According to DFT-r2SCAN, tetragonal FeRh2Al3 (P4/mmm) (remark: without LO-TO splitting) has a highest Γ-point phonon frequency of 404 1/cm. At the SevenNet-0 (machine-learned potential) level, rhombohedral ordered Hf0.2Zr0.6Ti0.2O2 (R3m) (remark: without LO-TO splitting) shows a highest Γ-point phonon frequency of 669 1/cm. At the PET-OMat-S (machine-learned potential) level, monoclinic Mn2Au4Ag3 (C2/m) (remark: without LO-TO splitting) shows a highest Γ-point phonon frequency of 163 1/cm. According to PET-MAD-S 1.6+D3(BJ) (machine-learned potential), hexagonal La2S2HF (P-6m2) (remark: without LO-TO splitting) has a highest Γ-point phonon frequency of 967 1/cm. At the MACE-MPA-0 (machine-learned potential) level, hexagonal YNi3Si2 (P6/mmm) (remark: without LO-TO splitting) shows a highest Γ-point phonon frequency of 356 1/cm. According to DFT-PBEsol, rhombohedral ordered ScSe0.2Te0.8 (R-3m) (remark: without LO-TO splitting) has a highest Γ-point phonon frequency of 243 1/cm. At the r²SCAN+D3(BJ) level, orthorhombic carbon disulfide (Cmce) (remark: without LO-TO splitting) shows a highest Γ-point phonon frequency of 1576 1/cm. As measured, CS2 (Cmce) has a highest zone-centre phonon of 1530 cm⁻¹ (ATR infrared). According to rVV10, monoclinic C4Te6 (P2_1/c) (remark: without LO-TO splitting) has a highest Γ-point phonon frequency of 1379 1/cm.